Calculated properties

| Crystal | Symmetry | Case | Functional | Result | experimental value |
|---|---|---|---|---|---|
| BaSbTe$_{3}$F | P4/nmm | - | r²SCAN+rVV10 | density 6.09 g/cm³; energy above competing phases 125 meV/atom; cohesive energy 3.58 eV/atom; states at Fermi level 0.27 per eV per atom | - |
| Mg$_{5}$CuHg$_{3}$ | P6$_{3}$/mcm | - | r²SCAN | width of the hyperbolic range of photon energy 0.00 eV; chroma C* 0.00; lightness L* 92; redness a* 0.00; yellowness b* 0.00; least plasma energy over polarisations 6.08 eV | - |
| SiSbH | Cmc2$_{1}$ | - | r²SCAN+rVV10 | volume 21.0 Å³ per atom | - |
| perovskite LaZrO$_{2}$N | - | - | r²SCAN+rVV10 | calculated least direct gap 2.03 eV | band gap 2.8 eV |
| ZrNiBe | P63/mmc | - | r²SCAN | volume 13.9 Å³ per atom | - |
| Y2PdCd | Fm-3m | wavelength: 633, thickness: 10 | PBEsol, from the optical spectrum | plasma energy of the free electrons 4.45 eV | - |
| LiCuZnS$_{2}$ | P3m1 | - | r²SCAN | volume 16.6 Å³ per atom | - |
| RbSbTe$_{2}$ | R$\bar{3}$m | - | r²SCAN+rVV10 | density 5.21 g/cm³; energy above competing phases -4 meV/atom; cohesive energy 2.76 eV/atom | - |
| LaOBr3 | P21 | - | HSE | calculated band gap 2.78 eV | - |
| SrHg$_{2}$Tl | Fm$\bar{3}$m | wavelength: 532, thickness: 10 | GGA-PBEsol | chroma C* 9; share of sunlight that a flat surface absorbs 28 %; transmittance of daylight through a film 10 nm thick 29 %; width of the hyperbolic range of photon energy 0.00 eV; contrast of the reflectance between polarisations at 532 nm 0 points | - |
| ScSeBr | P2$_{1}$/m | - | a calculation of effective masses (r²SCAN on HSE06+D3's structure, without spin-orbit coupling) | mean hole mass 1.14 mₑ; density-of-states mass of the electrons 4.05 mₑ; electron mass in the lightest direction 1.00 mₑ; electron mass in the heaviest direction 21.69 mₑ; electrons' distance to the next band at their edge 0.14 eV; density-of-states mass of the holes 2.39 mₑ | - |
| CsAs$_{4}$F$_{13}$ | I$\bar{4}$ | - | HSE | calculated band gap 6.86 eV | - |
| GaSnSbO6 | P312 | - | DD-r²SCANH with spin-orbit coupling | calculated band gap 4.18 eV | - |
| Li$_{2}$ZnAl$_{2}$O$_{5}$ | P2$_{1}$ | - | GGA-PBEsol | formation energy -2.48 eV per atom | - |
| Sr$_{3}$Bi$_{2}$O$_{3}$Te$_{3}$ | R3m | - | HSE | calculated band gap 1.33 eV | - |
| sodium aluminum hydride | I$\bar{4}$ | - | r²SCAN | volume 14.8 Å³ per atom | NaAlH4 (I41/a): volume 11.92 Å³/atom (diffraction) |